Calculated properties

2H-WSe₂ by DFT (PBE) → formation energy -0.56 eV per atom [experimental value: formation enthalpy = -185.3 kJ/mol (298 K)]
Tl₂Hg₃Te₄ (C2/c) by DFT (r2SCAN) → cohesive energy 1.89 eV per atom
B1 LaP by SCAN → volume 27.9 Å³ per atom [experimental value: volume = 27.34 Å³/atom (diffraction)]
hcp Tb by BLYP → isotropic shear modulus 20.9 GPa, isotropic Young's modulus 53.0 GPa, isotropic Poisson's ratio 0.267, elastic constant C11 64.3 GPa, elastic constant C12 20.3 GPa, elastic constant C13 24.7 GPa [experimental value: shear modulus = 22.1 GPa (α, 298 K), Young's modulus = 57.5 GPa (293 K), Poisson's ratio = 0.264, C11 = 69.24 GPa (α, close-packed hexagonal, single crystal, 300 K), C12 = 25 GPa (hexagonal, single crystal, 298 K), C13 = 21.79 GPa (α, close-packed hexagonal, single crystal, 300 K)]
pyrite-type SiP₂ (Pa3̄) by r2SCANh → volume 15.5 Å³ per atom [experimental value: volume = 15.36 Å³/atom (diffraction)]
double perovskite Ca₂InNbO₆ by PBE0 → calculated least direct gap 6.13 eV
rock-salt RbI (Fm3̄m), on the r2SCAN+rVV10 structure by mBJ → calculated least direct gap 5.86 eV [experimental value: band gap = 6.3 eV (NaCl structure)]
monoclinic KLuW₂O₈ by r2SCAN+rVV10 → formation energy -2.81 eV per atom
ScCl₃ (R3̄) by DFT (PBE) → calculated least direct gap 3.92 eV
skutterudite RhSb₃ by r2SCAN+D3 → elastic constant C33 202 GPa, elastic constant C44 53.7 GPa, elastic constant C66 53.7 GPa
Cr₂SiO₄ (Fddd) by hybrid DFT (HSE06) → formation energy -2.35 eV per atom
SbSBr (Pnma) by B3LYP (remark: it relaxed far from the starting structure) → calculated least direct gap 2.74 eV [experimental value: band gap = 2.2 eV]
Cs4Ge(P2Se6)2 (Pca21) by optB88-vdW → calculated band gap 1.04 eV [experimental value: Cs4Ge(P2Se6)2 (orthorhombic): band gap = 2.0 eV]
spinel-type K₂Zn(CN)₄ by optB88-vdW → lattice constant a 12.454 Å [experimental value: a = 12.57 Å (H1_1 (spinel type), diffraction)]
zinc-blende GaN by r2SCAN0 (remark: without LO-TO splitting) → highest zone-center phonon frequency 567 cm⁻¹ [experimental value: highest zone-centre phonon = 552 cm⁻¹]
LiH (Fm3̄m) by optB88-vdW (remark: without LO-TO splitting) → highest zone-center phonon frequency 569 cm⁻¹ [experimental value: highest zone-centre phonon = 590.4 cm⁻¹ (zone-centre TO phonon)]